First-principles data

[HSE06] β-tin monoselenide (Cmcm): computed minimum direct energy gap = 0.72 eV, computed Eg (with SOC) = 0.45 eV [measured: SnSe (Pnma): band gap 0.9 eV (approximate); SnSe (orthorhombic layered, Pnma): smallest direct gap 1.06 eV (single crystal, 300 K, spectroscopic ellipsometry)]
[RPBE against the same mixture relaxed again] NbPt3Si (P4/nmm), compare: mixture: E_RPBE(compound) − E_RPBE(competing-phase mixture) = 21 meV/atom